First-principles data

- orthorhombic ordered Sn₀.₅Ge₀.₂₅Si₀.₂₅O₂ (Pmmm): rigid-ion Morse (force field) G_VRH 122.2 GPa, VRH-averaged elastic modulus E 316.0 GPa, polycrystalline Poisson's ratio ν (Hill average) 0.292, vL (polycrystal) 8.183 km/s, aggregate shear-wave velocity VS 4.431 km/s, θD from the mean sound velocity 675.3 K
- ilmenite-type manganese metastannate, (0001) plane strained biaxially by -0.75%: rigid-ion Morse (force field) volume per atom 12.1 A^3/atom; vs measured: unstrained MnSnO3 (R-3): volume 12.02 Å³/atom (diffraction)
- tetragonal lead metastannate (P4mm): PW91 calculated band gap Eg 1.24 eV; vs measured: PbSnO3 (Fd-3m): band gap 2.8 eV (powder, UV-vis diffuse reflectance)
- TaMoSeTe₃, nanosheet, uniaxial ΔL/L0 = +0.5% along the in-plane direction orthogonal to a shortest lattice vector: LDA+SOC (remark: doubtful) WF 5.17 eV
- Fe5CrO8 (P2/m): r2SCAN largest on-site spin moment 3.910 Bohr magnetons
- Al2GaP3 (Cc), -1.5% biaxial strain in the (001) plane: PBEsol cell parameter a 6.588 angstrom, b-axis lattice constant 11.41 angstrom, cell length c 6.726 angstrom, ρ 3.011 g/cm^3, mean nearest-neighbour distance 2.340 angstrom, min. P–1NN distance 2.337 angstrom
- alpha-silicon nitride, under uniaxial strain of +1.5% in the [11̄00] direction, other dimensions fixed: PBEsol (remark: doubtful) orientationally averaged effective hole mass (harmonic average) 1.351 m_e
- monoclinic Sn₅C₃ (Cm): rSCAN density of states within about 0.2 eV of the Fermi energy 0.227 states/eV per atom
- rhombohedral Tl₃AsS₃ (R3m): WC electron effective mass 0.31 m_e
- NaHgVO4 (Cmcm): PBE+U volume per atom 15.4 A^3/atom
- hafnium indium carbide MAX phase (P6₃/mmc), under uniaxial strain of +2.4% in the [11̄00] direction, other dimensions fixed: SevenNet-0 (machine-learned potential) strain energy 6.310 meV atom⁻¹, longitudinal stress in uniaxial tension (+) or compression (−) 4.612 GPa
- epsilon-lutetium sulfide, under uniaxial strain of +2% in the [112̄0] direction, other dimensions fixed: SevenNet-0 (machine-learned potential) strain energy 3.167 meV atom⁻¹, longitudinal stress in uniaxial tension (+) or compression (−) 2.119 GPa